Simulation summary

We ran PET-OMAD-S (machine-learned potential) on Li$_{3}$PS$_{2}$Se$_{2}$ [P-42m] (57% unlike-species pairs, Cmm2 ordering) and found that its G$_{H}$ is 10.51 GPa, its Hill Young's modulus E$_{H}$ is 28.37 GPa, its highest Gamma-point phonon wavenumber of the calculated cell is 532.8 cm⁻¹, its VRH Poisson's ratio is 0.350, its polycrystalline longitudinal elastic wave velocity v$_{l}$ is 4.074 km s⁻¹ and its transverse elastic wave velocity in the polycrystal is 1.958 km s⁻¹.
We ran PET-OMat-S (machine-learned potential) on MoIrSiGe [Pmm2] and found that its G$_{H}$ is 59.93 GPa, its Hill Young's modulus E$_{H}$ is 164.1 GPa, its VRH Poisson's ratio is 0.369, its polycrystalline longitudinal elastic wave velocity v$_{l}$ is 5.060 km s⁻¹, its transverse elastic wave velocity in the polycrystal is 2.304 km s⁻¹ and its elastic-constant Debye temperature T$_{D}$ is 318.6 K.
We ran SevenNet-l3i5+D3(BJ) (machine-learned potential) on ZnSnO$_{3}$ (zinc metastannate) [R3m] and found that its G$_{H}$ is 35.09 GPa, its Hill Young's modulus E$_{H}$ is 97.72 GPa, its elastic stiffness constant C$_{11}$ is 217.9 GPa, its elastic stiffness constant C$_{12}$ is 154.9 GPa, its elastic stiffness constant C$_{13}$ is 127.8 GPa and its elastic stiffness constant C$_{33}$ is 155.2 GPa.
We ran PET-OMAD-S (machine-learned potential) on WN2 [P63/mmc] and found that its G$_{H}$ is 216.7 GPa, its Hill Young's modulus E$_{H}$ is 540.0 GPa, its elastic stiffness constant C$_{11}$ is 559.3 GPa, its elastic stiffness constant C$_{12}$ is 197.8 GPa, its elastic stiffness constant C$_{13}$ is 204.3 GPa and its elastic stiffness constant C$_{33}$ is 942.3 GPa.
We ran PET-MAD-S 1.6 (machine-learned potential) on MgZnO2 [R-3m] and found that its G$_{H}$ is 90.80 GPa, its Hill Young's modulus E$_{H}$ is 231.2 GPa and its structural energy difference relative to the Cm form is -3.95 meV/atom.
When HfMoN$_{2}$ [P-3m1] is calculated with PET-MAD-S 1.6 (machine-learned potential), the G$_{H}$ is 151.3 GPa, the Hill Young's modulus E$_{H}$ is 381.4 GPa, the elastic stiffness constant C$_{11}$ is 389.1 GPa, the elastic stiffness constant C$_{12}$ is 116.5 GPa, the elastic stiffness constant C$_{13}$ is 237.4 GPa and the elastic stiffness constant C$_{33}$ is 550.5 GPa.
We ran SevenNet-l3i5 (machine-learned potential) on Hg$_{2}$Cd$_{4}$Se$_{5}$Te [P3m1] and found that its G$_{H}$ is 12.06 GPa, its Hill Young's modulus E$_{H}$ is 32.96 GPa, its elastic stiffness constant C$_{11}$ is 57.83 GPa, its elastic stiffness constant C$_{12}$ is 36.34 GPa, its elastic stiffness constant C$_{13}$ is 29.04 GPa and its elastic stiffness constant C$_{33}$ is 67.21 GPa.
We ran PET-MAD-S 1.6+D3(BJ) (machine-learned potential) on LiAgH$_{2}$ [Pmn2$_{1}$] and found that its G$_{H}$ is 14.00 GPa, its Hill Young's modulus E$_{H}$ is 37.90 GPa, its VRH Poisson's ratio is 0.353, its polycrystalline longitudinal elastic wave velocity v$_{l}$ is 3.630 km s⁻¹, its transverse elastic wave velocity in the polycrystal is 1.730 km s⁻¹ and its elastic-constant Debye temperature T$_{D}$ is 265.7 K.
When EuGeN$_{2}$ [P3m1] is calculated with PET-OMat-S (machine-learned potential), the G$_{H}$ is 11.91 GPa, the Hill Young's modulus E$_{H}$ is 34.10 GPa, the elastic stiffness constant C$_{11}$ is 98.29 GPa, the elastic stiffness constant C$_{12}$ is 59.17 GPa, the elastic stiffness constant C$_{13}$ is 82.46 GPa and the elastic stiffness constant C$_{33}$ is 151.2 GPa.
We ran SevenNet-l3i5 (machine-learned potential) on Sc$_{5}$AlN$_{6}$ [P31m] and found that its G$_{H}$ is 57.58 GPa, its Hill Young's modulus E$_{H}$ is 152.1 GPa, its elastic stiffness constant C$_{11}$ is 197.8 GPa, its elastic stiffness constant C$_{12}$ is 145.3 GPa, its elastic stiffness constant C$_{13}$ is 97.07 GPa and its elastic stiffness constant C$_{33}$ is 204.1 GPa.
When Cd$_{2}$AsH [P4/mmm] is calculated with PET-OMAD-S (machine-learned potential), the G$_{H}$ is 23.96 GPa, the Hill Young's modulus E$_{H}$ is 64.60 GPa, the elastic stiffness constant C$_{11}$ is 103.1 GPa, the elastic stiffness constant C$_{12}$ is 66.27 GPa, the elastic stiffness constant C$_{13}$ is 46.05 GPa and the elastic stiffness constant C$_{33}$ is 114.5 GPa.
Experimentally, Te (P3221) has a shear modulus of 16.7 GPa (A8), a Young's modulus of 39 GPa, a C11 of 32.57 GPa (single crystal), a C12 of 8.6 GPa (trigonal, adiabatic), a C13 of 25.7 GPa (trigonal, single crystal, 298 K) and a C33 of 72.2 GPa (trigonal, adiabatic). We ran revPBE+D3(BJ) on tellurium-I and found that its G$_{H}$ is 28.02 GPa, its Hill Young's modulus E$_{H}$ is 68.37 GPa, its elastic stiffness constant C$_{11}$ is 64.69 GPa, its elastic stiffness constant C$_{12}$ is 12.45 GPa, its elastic stiffness constant C$_{13}$ is 35.56 GPa and its elastic stiffness constant C$_{33}$ is 90.06 GPa.
In the lab, AlAs (F-43m) shows a shear modulus of 44 GPa and a Young's modulus of 116 GPa. We ran revPBE on wurtzite aluminum arsenide and found that its G$_{H}$ is 38.98 GPa, its Hill Young's modulus E$_{H}$ is 97.17 GPa, its elastic stiffness constant C$_{11}$ is 121.1 GPa, its elastic stiffness constant C$_{12}$ is 41.58 GPa and its elastic stiffness constant C$_{13}$ is 28.01 GPa.
We ran MACE-MPA-0 (machine-learned potential) on CrNi$_{2}$B$_{3}$ [Amm2] and found that its G$_{H}$ is 120.9 GPa and its Hill Young's modulus E$_{H}$ is 310.1 GPa.
When Cu2ZnSiO4 [P-3m1] is calculated with SevenNet-l3i5 (machine-learned potential), the G$_{H}$ is 34.90 GPa, the Hill Young's modulus E$_{H}$ is 97.23 GPa, the elastic stiffness constant C$_{11}$ is 189.5 GPa, the elastic stiffness constant C$_{12}$ is 105.5 GPa, the elastic stiffness constant C$_{13}$ is 117.5 GPa and the elastic stiffness constant C$_{33}$ is 367.4 GPa.
We ran PET-OMat-S (machine-learned potential) on Ni$_{3}$Ag$_{3}$Sn$_{2}$ [Pm] and found that its G$_{H}$ is 21.91 GPa, its Hill Young's modulus E$_{H}$ is 61.33 GPa, its VRH Poisson's ratio is 0.399, its polycrystalline longitudinal elastic wave velocity v$_{l}$ is 3.707 km s⁻¹, its transverse elastic wave velocity in the polycrystal is 1.518 km s⁻¹ and its elastic-constant Debye temperature T$_{D}$ is 202.7 K.
We ran PET-OMat-S (machine-learned potential) on NbCd$_{3}$ [Pm-3m] and found that its G$_{H}$ is 56.16 GPa, its Hill Young's modulus E$_{H}$ is 143.3 GPa, its elastic stiffness constant C$_{11}$ is 151.6 GPa, its elastic stiffness constant C$_{12}$ is 84.20 GPa, its elastic stiffness constant C$_{44}$ is 79.09 GPa and its VRH Poisson's ratio is 0.276.
When CsCl-type TaW is calculated with EAM (force field), the G$_{H}$ is 103.2 GPa, the Hill Young's modulus E$_{H}$ is 271.1 GPa, the elastic stiffness constant C$_{11}$ is 352.4 GPa, the elastic stiffness constant C$_{12}$ is 188.1 GPa, the elastic stiffness constant C$_{44}$ is 120.1 GPa and the VRH Poisson's ratio is 0.314.
We ran PET-OMat-S (machine-learned potential) on ReTcO6 [P4/mmm] and found that its G$_{H}$ is 119.6 GPa, its Hill Young's modulus E$_{H}$ is 304.0 GPa, its elastic stiffness constant C$_{11}$ is 373.3 GPa, its elastic stiffness constant C$_{12}$ is 234.2 GPa, its elastic stiffness constant C$_{13}$ is 52.63 GPa and its elastic stiffness constant C$_{33}$ is 569.1 GPa.
In experiments on GaAs (F-43m), the shear modulus is 47 GPa (polycrystal, 298 K) and the Young's modulus is 117 GPa. We ran PET-MAD-S 1.6 (machine-learned potential) on wurtzite GaAs [P63mc] and found that its G$_{H}$ is 40.30 GPa, its Hill Young's modulus E$_{H}$ is 99.80 GPa, its elastic stiffness constant C$_{11}$ is 122.6 GPa, its elastic stiffness constant C$_{12}$ is 41.01 GPa, its elastic stiffness constant C$_{13}$ is 25.58 GPa and its elastic stiffness constant C$_{33}$ is 142.4 GPa.
We ran SevenNet-0 (machine-learned potential) on TaNb3C2N2 [C2/m] and found that its G$_{H}$ is 102.4 GPa, its Hill Young's modulus E$_{H}$ is 273.9 GPa, its VRH Poisson's ratio is 0.338, its polycrystalline longitudinal elastic wave velocity v$_{l}$ is 6.646 km s⁻¹, its transverse elastic wave velocity in the polycrystal is 3.289 km s⁻¹ and its elastic-constant Debye temperature T$_{D}$ is 490.9 K.
When LiCo$_{3}$C [Pm-3m] is calculated with PET-OMat-S (machine-learned potential), the G$_{H}$ is 83.40 GPa, the Hill Young's modulus E$_{H}$ is 214.7 GPa, the elastic stiffness constant C$_{11}$ is 354.3 GPa, the elastic stiffness constant C$_{12}$ is 74.58 GPa, the elastic stiffness constant C$_{44}$ is 58.20 GPa and the VRH Poisson's ratio is 0.287.
We ran PET-OMat-S (machine-learned potential) on Ca2MnNiO6 [P4/mmm] and found that its G$_{H}$ is 59.25 GPa, its Hill Young's modulus E$_{H}$ is 152.2 GPa, its elastic stiffness constant C$_{11}$ is 240.2 GPa, its elastic stiffness constant C$_{12}$ is 67.70 GPa, its elastic stiffness constant C$_{13}$ is 65.61 GPa and its elastic stiffness constant C$_{33}$ is 188.6 GPa.
We ran PET-MAD-S 1.6+D3(BJ) (machine-learned potential) on Ca4CI4 [I4/mmm] and found that its G$_{H}$ is 22.84 GPa, its Hill Young's modulus E$_{H}$ is 57.42 GPa, its elastic stiffness constant C$_{11}$ is 60.46 GPa, its elastic stiffness constant C$_{12}$ is 26.17 GPa, its elastic stiffness constant C$_{13}$ is 29.70 GPa and its elastic stiffness constant C$_{33}$ is 62.81 GPa.